First-principles data

At the GFN1-xTB (tight binding) level, B3N4Sb (Pmm2, #25) (remark: without LO-TO splitting) shows a top zone-centre optical mode of 1608 cm⁻¹. At the PET-OMat-S (machine-learned potential) level, Sr2VNbO6 (P4/mmm) (-2.25% biaxial strain in the (001) plane) shows a volume of 12.7 Å^3/atom. At the revPBE level, ordered Ga0.5Al0.5Sb (C2/m, #12) (-2% isotropic strain within the (001) plane) (remark: doubtful: the k-mesh, or the interpolation on it, may be too coarse) shows a near-Fermi-level density of states (DOS, window half-width ≈ 0.2 eV) of 0.346 states/eV per atom and an average electron speed at the Fermi level of 9.924 10⁵ m/s. At the DFT-PBEsol level, ordered Ta0.5Nb0.5P (Imm2, #44) shows a volume of 15.5 Å^3/atom. According to WC, H2Li2Pd (I4/mmm, #139) has a near-Fermi-level density of states (DOS, window half-width ≈ 0.2 eV) of 0.090 states/eV per atom. According to DFT-PBE, Co2InSn (P21, #4) (at 4 gigapascals) has a volume of 15.5 Å^3/atom. According to revPBE, Bi2K (Fd-3m, #227) (+2.4% isotropic strain within the (001) plane) (remark: doubtful) has a near-Fermi-level density of states (DOS, window half-width ≈ 0.2 eV) of 0.602 states/eV per atom. According to DFT (LDA), AgAlNi2 (F-43m, #216) (at 3 gigapascals) has a computed band gap of 0.00 eV. According to vdW-DF-cx, α-gallium sesquioxide has a hole effective mass m_h* harmonically averaged over directions of 1.374 mₑ. At the DFT-PBEsol level, PtSiTi (Pnma, #62) shows a longest Pt bond length in the first coordination shell of 2.966 angstrom. According to DFT (LDA), HfLa2O6Sr (P21/c, #14) has a volume of 14.6 Å^3/atom. According to DFT-PBE, Li8OS3 (Pm-3m, #221) (+2.25% equibiaxial strain in (001), other strain components zero) has an average nearest-neighbour interatomic distance of 2.303 angstrom, a min. S–1NN distance of 2.449 angstrom and a longest S bond length in the first coordination shell of 2.457 angstrom. At the HSE06@PBE level, K2NaCl3 (P-3m1) (-1.5% biaxial strain in the (0001) plane) shows a computed band gap of 6.50 eV. At the MACE-MPA-0 (machine-learned potential) level, ordered Cd0.2Zn0.8O (R3m, #160) shows a volume of 13.2 Å^3/atom. At the DFT (r2SCAN) level, Cr2I2OS (Pmm2, #25) shows a computed band gap of 0.59 eV. According to rev-vdW-DF2, Pb3Si3C4Ge2 (P3m1) (-1% uniaxial strain along [1-100]) has a lattice parameter a of 3.388 angstrom, a c-axis length of 21.21 angstrom, a crystallographic density D_x of 7.031 g/cc, an average nearest-neighbour interatomic distance of 2.149 angstrom, a min. Si–1NN distance of 1.876 angstrom and a longest Si bond length in the first coordination shell of 2.458 angstrom. At the PET-OMat-S (machine-learned potential) level, CdCoO2 (R-3m, #166) (+1.2% isotropic strain within the (0001) plane) shows a volume of 11.8 Å^3/atom. At the DFT-PBEsol level, GeSiO4 (Cmmm) (-1% biaxial strain in the (100) plane) shows a strain-induced change in total energy of 4.094 meV per atom and a mean in-plane stress σ_∥ (positive = tensile) of -7.215 GPa. At the DFT (r2SCAN) level, N2O3Zr3 (Cmc21, #36) (-2.25% isotropic strain within the (001) plane) shows a longest N bond length in the first coordination shell of 2.221 angstrom and a strain along the (001) plane normal of 1.840 %. At the TPSS level, BaCaF4 (P4/mmm) (+3% biaxial strain in the (001) plane) shows a computed band gap of 6.82 eV. According to PET-OMAD-S (machine-learned potential), Al3As2P (P3m1, #156) has a frequency of the lowest Γ-point optical mode (negative values denote imaginary frequencies) of 61.39 cm⁻¹. According to LAK, cadmium dichloride (R-3m, #166) (-0.75% uniaxial strain parallel to [1-100]) has a computed band gap of 4.34 eV. Measurements on unstrained CdCl2 (R-3m) find a band gap of 6.4 eV (single crystal, near-normal-incidence reflectance). According to LAK, hafnium germanate (Cmmm, #65) (+1% isotropic strain within the (001) plane) has a m_e* of 0.38 mₑ. According to DFT (LDA), ZrCoBi (F-43m) (remark: without LO-TO splitting) has a top zone-centre optical mode of 227 cm⁻¹. According to DFT-PBE, AlSi2NbO8 (I-4m2) has a hole effective mass m_h* harmonically averaged over directions of 1.932 mₑ. At the PBE+D3(BJ) level, ordered TaS0.75Se1.25 (Pm, #6) (+1% equibiaxial strain in (001), other strain components zero) shows a strain-induced change in total energy of 2.462 meV per atom and a mean in-plane stress σ_∥ (positive = tensile) of 2.228 GPa. According to DFT (r2SCAN), Hf2O9Pb3Zr (P4/mmm, #123) has a computed band gap of 2.91 eV. According to PET-OMAD-S (machine-learned potential), Ga2In3La3Tl (P-6, #174) has a volume of 25.7 Å^3/atom. At the DFT-PBE level, NbO2 (C2/m) (-1.5% uniaxial strain along [001]) (remark: doubtful: the average over energy may be far from the value at the Fermi level itself, and can even change the other way) shows a near-Fermi-level density of states (DOS, window half-width ≈ 0.4 eV) of 0.314 states/eV per atom. According to LAK, ordered ZnSe0.5Te0.5 (P3m1, #156) has a ΔH_f of -0.72 eV atom⁻¹. At the DFT (r2SCAN) level, AlBaLaO6Ti (F-43m, #216) shows a computed direct gap E_g,dir of 3.286 eV. At the DFT (r2SCAN) level, Al4AsSb3 (Cmmm) shows a ΔH_f of 0.27 eV atom⁻¹.